Simulation summary

According to the RPA on parting layers (on PBEsol's orbitals, with r2SCAN+D4's spacing and relaxation), TiP2O6F2 in P-3m1 has an exfoliation energy per unit area at the RPA level of 10.3 meV/Å^2.
According to r2SCAN meta-GGA, Ti4O5 in Im-3m has a magnetization M of 0.0 μB per atom.
According to r2SCAN+U, tungstic oxide (WO3) in P6/m has a mean specific surface energy of the Wulff polyhedron of 0.54 J m⁻², a fraction of the Wulff shape covered by the predominant {hkl} family of 76 %, an equilibrium crystal shape (ECS) flatness of 1, an elongation of the Wulff polyhedron of 2.1, an ECS sphericity of 0.85 and an E_f of a 5 nm nanoparticle of -2.121 eV/atom.
According to r2SCAN meta-GGA, lithium azide (LiN3) in C2/m has a B0 of 40 GPa. Experiment gives LiN3 (C2/m) a bulk modulus of 19.1 GPa (equation of state).
At the HSE06 hybrid DFT level, SrBaLi2P2 in P-3m1 shows a calculated band-gap energy of 1.7 eV.
According to r2SCAN+U+rVV10, the (100) surface plane of Al2Mn4Bi2PbCaO16 in Pm has a surface formation energy of 0.3 J m⁻².
At the r2SCAN meta-GGA level, ThTa4S8 in P63/mmc shows a shear modulus G of 51 GPa and a Young's modulus (Y) of 130 GPa.
At the HSE06 hybrid DFT level, YDS (Y2Si2O7) in P-1 shows a calculated band-gap energy of 6.7 eV.
According to HSE06+D3, Ba3Sn(PF6)8 in Amm2 has an enthalpy of formation of -3.0 eV/atom.
According to derived from HSE06, and from the study of self-trapping (r2SCAN, with the carrier's self-interaction removed), with any spin-orbit correction, K2N2O5 in P1 has a calculated Eg (incl. any SOC shift) − STH level depth of 1.55 eV.
At the r2SCAN meta-GGA level, Zr2O3I2 in C2/m shows an enthalpy of formation of -2.7 eV/atom.
At the r2SCAN meta-GGA level, the (110) surface of Mg3ZnTe4 in I-42m shows a surface formation energy of 0.4 J m⁻².